When ice VIII (water) (under biaxial strain of +1% in the (001) plane) is calculated with CHGNet 0.3.0+D3(BJ) (machine-learned potential), the atomic volume is 6.3 A^3/atom. In experiments on unstrained H2O (I41/amd), the volume is 6.20 Å³/atom (diffraction).